Calculated properties

* tetradymite-type Bi₂SeTe₂, free-standing 2D crystal, 3-layer: PBE+D3 ionization energy 5.11 eV
* ScIn2AlO6 (R3), neutral In vacancy (site 1 of 2), 40-atom cell: GGA-PBEsol mean outward shift of the defect site's first shell of neighbours 0.191 Å, largest shift of a host atom 0.374 Å
* H2Al2SO3, neutral O vacancy (site 3 of 3) in a sheet, 32-atom cell: vdW-DF-C09 (remark: doubtful) electron affinity 0.63 eV
* palladium, (111) surface plane, 11.2 Å thick film: EAM (force field) surface energy 1.22 J/m²; vs lab value: Pd (fcc, Fm-3m): mean surface energy = 2.1 J/m²
* GeSnO₄ (#65): HSE06@PBE calculated widest gap near the Fermi level 2.860 eV, calculated gap between filled and empty levels 2.860 eV
* Ga2NAs, (11-20) film, about 7 Å thick (on the ordered crystal's own axes), with Sb for the outermost As: r²SCAN+rVV10 calculated smallest direct gap 0.763 eV
* VZrCN (P3m1): AM05 density of states within about 0.4 eV of the Fermi level 0.709 states/eV per atom, largest spin moment on one atom 0.000 μB
* NbTaCN (#156), Va_Nb⁰ center, supercell of 36 atoms: GGA-PBEsol density of states within about 0.4 eV of the Fermi level 0.507 states/eV per atom
* RuReB₄ (#187), Cu_Ru center, 1 of 4 replaced: LAK (remark: doubtful: it includes the strain energy of another functional's geometry) substitution energy 2.27 eV
* Co₃Rh₃MoTi (#99), Ru_Co center (next to 4 Co, 4 Mo and 4 Rh), 1 of 12 replaced: PET-OMat-S (machine-learned potential) substitution energy 0.11 eV
* PtNiSi2 (Pmc21), (010) surface, 17.6 Å film: DFT-LDA work function 4.87 eV
* Sb₄SSe₃Te₂ (#8): rev-vdW-DF2 hole mass (harmonic mean over directions) 0.205 m_e
* Hf3NbC4 (R-3m), neutral Nb-on-Hf antisite (site 1 of 2), 32-atom cell, from the pure elements: PET-MAD-S 1.6 (machine-learned potential) formation energy 0.78 eV
* PtNi, film, in (110) orientation,, parent-cubic {100} orientation, thickness of about 8 Å, with replacement of the outermost platinum by gold: GGA-PBEsol density of states within about 0.2 eV of the Fermi level 1.446 states/eV per atom, spin polarisation near the Fermi level -59.27 %, largest spin moment on one atom 0.678 μB
* TaNbAsP (Imm2), (010) surface, 5.1 Å film: revPBE work function 4.42 eV
* NiIrGe₂ (#31): GGA-PBE volume 15.0 Å³ per atom
* TiSnSe (P3m1), (11-20) surface, 5.0 Å film: DFT-LDA density of states within about 0.2 eV of the Fermi level 1.030 states/eV per atom
* δ-tungsten mononitride, (112̄0) surface plane, 8.5 Å thick film: GGA-PBE (remark: doubtful: it includes the strain energy of another functional's geometry) surface energy 1.62 J/m²
* H2CoO2 (P-3m1): HSE calculated band gap 0.00 eV
* L12 Ag₃Au, (111) surface plane, 7.0 Å thick film: LDA (VWN) calculated band gap 0.00 eV
* Ge₂SiC (#156), (112̄0) surface plane, 9.0 Å thick film: GGA-PBE work function 4.57 eV
* WSTe (#164), free-standing 2D crystal, layer number N = 1: PET-OMAD-S+D3(BJ) (machine-learned potential) cleavage energy 0.93 J/m²
* NbTaN (#129), (100) surface plane, 4.7 Å thick film: GGA-PBE work function 3.84 eV
* ScZr3N (Cmcm): GGA-PBE formation energy -0.81 eV per atom
* Pt₃SSe₅ (#157), free-standing 2D crystal, layer number N = 1: GGA-PBE (remark: doubtful) ionization energy 5.93 eV
* GaAl₃As₄ (#221): GGA-PBE volume 18.9 Å³ per atom
* Ti₂Ni (#225), (111) surface plane, 16.7 Å thick film: GGA-PBEsol mean distance to the nearest neighbour 2.483 Å, distance between the film's outermost nuclei 14.87 Å, shortest distance between two atoms 2.472 Å
* In2AlP2Sb (I4mm), (100) surface, 7.4 Å film: GGA-PBE mean distance to the nearest neighbour 2.525 Å, distance between the film's outermost nuclei 6.875 Å, shortest distance between two atoms 2.328 Å
* rocksalt tin selenide, (001) surface plane, 6.0 Å thick film: BLYP ionization energy 4.03 eV; vs lab value: SnSe (orthorhombic (GeS-type, Pnma)): ionisation energy = 4.92 eV ((100) face, XPS secondary cut-off)
* Cd3HgSe2S2 (Pm): GGA-PBE mean distance from Se to its 4 nearest neighbours 2.679 Å, mean distance from S to its 4 nearest neighbours 2.581 Å
* Ta3Nb2VN6 (P3), neutral Nb vacancy (6-fold site), 36-atom cell: revPBE density of states within about 0.4 eV of the Fermi level 0.255 states/eV per atom
* Pd₂GeSi (#51), (100) surface plane, 7.3 Å thick film: GGA-PBEsol density of states within about 0.2 eV of the Fermi level 0.364 states/eV per atom